formula & symmetry & system & method & remark & result & experiment \\
\hline
cubic WN & F$\bar{4}$3m & - & DFT (PBEsol) & - & density of states within about 0.2 eV of the Fermi energy 0.897 states/eV per atom; average Fermi velocity 4.920 10⁵ m/s; relative energy vs. the wurtzite polymorph 293.6 meV atom⁻¹ & - \\
tetragonal GaInN$_{2}$ & P$\bar{4}$m2 & - & PET-OMat-S (machine-learned potential) & - & volume per atom 13.8 A^3/atom & - \\
monoclinic HfSi$_{2}$N$_{4}$ & Pm & ε = -3% along [010], all other strain components zero & PET-OMat-S (machine-learned potential) & - & E(ε) − E(0) 12.78 meV atom⁻¹; uniaxial stress (tension positive) -11.59 GPa & - \\
Cd5HgS2Se4 & P3m1 & +0.8% biaxial strain in the (0001) plane & DFT (LDA) & - & E(ε) − E(0) 0.973 meV atom⁻¹; mean in-plane stress (negative in compression) 0.747 GPa & - \\
AuSb2GaTe5 & P-3m1 & - & DFT (r2SCAN) & - & density of states within about 0.4 eV of the Fermi energy 0.446 states/eV per atom & - \\
Al2GaInO6 & Cm, #8 & - & SCAN & doubtful: it includes the strain energy of another functional's geometry & heat of formation -2.63 eV atom⁻¹ & - \\
wurtzite SiGe & P63mc & - & DFT (PBE) & doubtful: it includes the strain energy of another functional's geometry & heat of formation 0.05 eV atom⁻¹ & - \\
monoclinic Pb$_{3}$CGe$_{2}$ & Cm & - & PET-MAD-S 1.6 (machine-learned potential) & - & minimum optical phonon frequency ω$_{min}$ at the Γ point (imaginary modes negative) 25.96 cm-1 & - \\
rhombohedral NiAl$_{2}$B$_{6}$ & R$\bar{3}$m & - & DFT (PBE) & - & minimum optical phonon frequency ω$_{min}$ at the Γ point (imaginary modes negative) -98.34 cm-1 & - \\
monoclinic SnGe$_{3}$S$_{4}$ & Cm & - & PET-OMAD-S (machine-learned potential) & without LO-TO splitting & highest-frequency Γ mode without LO–TO splitting 279 cm-1 & - \\
trigonal MgCdZn$_{2}$O$_{4}$ & P3m1 & - & DFT (PBE) & - & conduction-band effective mass 0.15 m₀ & - \\
PbSnSe2 & R-3m & +1.2% uniaxial strain along [11-20] & DFT (r2SCAN) & - & volume per atom 28.5 A^3/atom & - \\
Ta & Im-3m & - & DFT (PBEsol) & - & bulk modulus B$_{0}$ 209 GPa & bulk modulus 200 GPa \\
cubic Ni$_{4}$SnGeO$_{8}$ & F$\bar{4}$3m & - & PBE+U & - & heat of formation -1.62 eV atom⁻¹ & - \\
orthorhombic BeMn$_{2}$GeO$_{4}$ & C222$_{1}$ & - & DFT (r2SCAN) & - & highest spin magnetic moment among all atomic sites 4.370 Bohr magnetons & - \\
Ti2AlN3 & P63mc & - & MACE-MPA-0 (machine-learned potential) & - & minimum optical phonon frequency ω$_{min}$ at the Γ point (imaginary modes negative) 84.00 cm-1 & - \\
cobalt blue (CoAl$_{2}$O$_{4}$) & - & - & DFT (PBEsol) & - & unit-cell parameter a 8.084 angstrom; mass per unit volume 4.448 g/cc; ⟨d$_{NN}$⟩ 1.920 angstrom & a = 8.106 Å (spinel), density 4.37 g/cm³ (cubic) \\
cubic ZnCd$_{3}$S$_{4}$ & P$\bar{4}$3m & - & DFT (PBEsol) & - & theoretical E$_{gap}$ 1.20 eV & - \\
FeCr3C4 & Pmmm & - & PET-OMat-S (machine-learned potential) & - & minimum optical phonon frequency ω$_{min}$ at the Γ point (imaginary modes negative) 109.0 cm-1 & - \\
trigonal ScGe$_{2}$SbTe$_{5}$ & P3m1 & +0.5% [11$\bar{2}$0] uniaxial strain & PBE+D2 & - & hole conductivity effective mass (directional harmonic mean) 0.115 m₀ & - \\
tetragonal GeY$_{2}$S$_{4}$ & I$\bar{4}$m2 & - & PET-OMat-S (machine-learned potential) & - & heat of formation -1.49 eV atom⁻¹ & - \\
cubic Be$_{4}$TeS$_{7}$ & F$\bar{4}$3m & - & MACE-MPA-0 (machine-learned potential) & - & bulk modulus B$_{0}$ 47 GPa & - \\
hexagonal Pd$_{3}$Sn & P$\bar{6}$m2 & - & DFT (r2SCAN) & - & density of states within about 0.2 eV of the Fermi energy 0.648 states/eV per atom; average Fermi velocity 4.290 10⁵ m/s & - \\
trigonal GeSi$_{5}$ & P3m1 & at p = 1 GPa & PBEsol0 & - & theoretical E$_{g}$^dir 2.850 eV & - \\
K2GeF6 & P-3m1 & -0.75% uniaxial strain along [0001] & DFT (PBEsol) & - & unit-cell parameter a 5.636 angstrom; c-axis lattice parameter 4.610 angstrom; mass per unit volume 3.467 g/cc; ⟨d$_{NN}$⟩ 2.045 angstrom; smallest first-neighbour distance of germanium 1.820 angstrom; longest Ge–neighbour distance in the first coordination sphere 1.820 angstrom & unstrained K2GeF6 (J1_13 type, P-3m1): a = 5.63, c = 4.66 Å; unstrained K2GeF6 (P-3m1): density 3.32 g/cm³ \\
α-CdSO4 & Pmn21 & - & AM05 & - & conduction-band effective mass 0.43 m₀ & - \\
monoclinic GeSi$_{2}$ & C2/c & under biaxial strain of -1.2% in the (001) plane & PET-OMAD-S (machine-learned potential) & - & E(ε) − E(0) 3.575 meV atom⁻¹; mean in-plane stress (negative in compression) -2.315 GPa & - \\
tetragonal Cu$_{3}$Pd$_{5}$ & I4/mmm & using the Cu$_{3}$Ni$_{5}$ cell parameters & DFT (PBE) & - & ⟨d$_{NN}$⟩ 2.506 angstrom; Pd-site bond length averaged over the 12 nearest neighbours 2.514 angstrom & - \\
monteponite (CdO) & - & - & PBE+rVV10L & - & volume per atom 13.5 A^3/atom & volume 12.94 Å³/atom (diffraction) \\
rhombohedral Sn$_{2}$SiC$_{2}$ & R3m & - & DFT (PBEsol) & - & volume per atom 16.8 A^3/atom & - \\
monoclinic WVO$_{4}$ & Pc & using the TiVO$_{4}$ cell parameters & DFT (r2SCAN) & - & theoretical E$_{gap}$ 0.00 eV & - \\
tetragonal AsBiGeTe4 & I-4m2, #119 & using the GeBiSbTe4 cell parameters & revTPSS & doubtful & density of states within about 0.2 eV of the Fermi energy 0.324 states/eV per atom & - \\